Calculated properties

HfTiN (Cmmm), uniaxially strained by -2.4% along [010] by GGA-PBE → N(E) within ~0.2 eV of E_F 0.453 states/eV per atom, ΔE vs. the undeformed cell 9.324 meV per atom, uniaxial stress σ (positive in tension) -9.121 GPa
Li2Ca (Fd-3m) by DFT-LDA → a-axis lattice constant 8.499 Å, density ρ 1.168 g/cm^3, average nearest-neighbour interatomic distance 3.178 Å [observed: a = 8.856 Å (diffraction)]
HfZrAlN3 (P3m1) by r²SCAN → ΔE_f -1.70 eV/atom
KCrOF3 (Pbam) by PBE+U → a-axis lattice constant 8.616 Å, b-axis length 11.29 Å, unit cell dimension c 3.917 Å
half-Heusler LuPtBi by GGA-PBEsol → volume 23.6 Å³ per atom
InIO3 (P63) by GGA-PBE (remark: doubtful) → N(E) within ~0.2 eV of E_F 0.356 states/eV per atom
GaBAs2 (R3m) by r²SCAN → a-axis lattice constant 3.695 Å, unit cell dimension c 18.39 Å, density ρ 5.278 g/cm^3, average nearest-neighbour interatomic distance 2.178 Å
IrCo4Si10 (I4/mmm) by GGA-PBEsol → calculated E_g 0.00 eV
TbGdFe8B2 (P6/mmm) by PBE+U → ΔE_f -0.21 eV/atom
Pt2Co2SiSn3 (Pm) by GGA-PBEsol → volume 17.0 Å³ per atom
BiNbTe5 (Pm) by GGA-PBEsol → calculated minimum direct band gap 0.556 eV
Cd3Cu5O8 (Imm2) by PBE+D3(BJ) → net spin moment 0.06 μ_B/atom
BiPF10 (P-1), (010)-plane biaxial strain: +2% by PBE+D3(BJ) → volume 15.5 Å³ per atom
brucite-type H2NiO2, biaxially strained by +1.5% in the (0001) plane, cell otherwise fixed by rev-vdW-DF2 (remark: without LO-TO splitting) → highest optical phonon frequency at Γ 3596 cm⁻¹ [observed: unstrained H2NiO2 (P-3m1): highest zone-centre phonon = 3634 cm⁻¹ (powder, FTIR spectroscopy)]
AlIn3NSb3 (R3m), (0001)-plane biaxial strain: +2.4% by PET-MAD-S 1.6 (machine-learned potential) → volume 28.2 Å³ per atom
Ba3RhNbO7 (I4mm), (100)-plane biaxial strain: -1.2% by GGA-PBEsol → calculated E_g 0.00 eV
ordered Ta0.5Nb0.5N (Pmm2) by PET-OMat-S (machine-learned potential) → B_0 331 GPa
HfZrNbN3 (Imm2) by GGA-PBEsol → density ρ 9.988 g/cm^3, average nearest-neighbour interatomic distance 2.213 Å, a-axis lattice constant 3.158 Å, b-axis length 4.464 Å, unit cell dimension c 9.542 Å, avg. NN distance at the Zr site (6 neighbors) 2.257 Å
HfZrSnS6 (P3m1) by DFT-LDA → harmonic mean of the directional hole effective masses 0.652 m0
Na3Hg (Fm-3m) by DFT-LDA → softest optical mode frequency at q = 0 (negative if unstable) 94.64 cm⁻¹
Li5V2Fe5O12 (C2) by PBE+U → volume 9.6 Å³ per atom
SbVAs2F2 (P-6m2), (0001)-plane biaxial strain: -3% by vdW-DF-cx → N(E) within ~0.2 eV of E_F 0.369 states/eV per atom
Ti2TaWRu4 (P4/mmm) by r²SCAN → density ρ 12.02 g/cm^3, average nearest-neighbour interatomic distance 2.687 Å, a-axis lattice constant 4.413 Å, unit cell dimension c 6.135 Å, avg. NN distance at the W site (8 neighbors) 2.687 Å
MoVS4 (P-6m2), +1% biaxial strain in the (0001) plane by rev-vdW-DF2 → N(E) within ~0.2 eV of E_F 0.323 states/eV per atom, spin polarization near the Fermi level -40.94 %, highest spin magnetic moment among all atomic sites 0.705 μB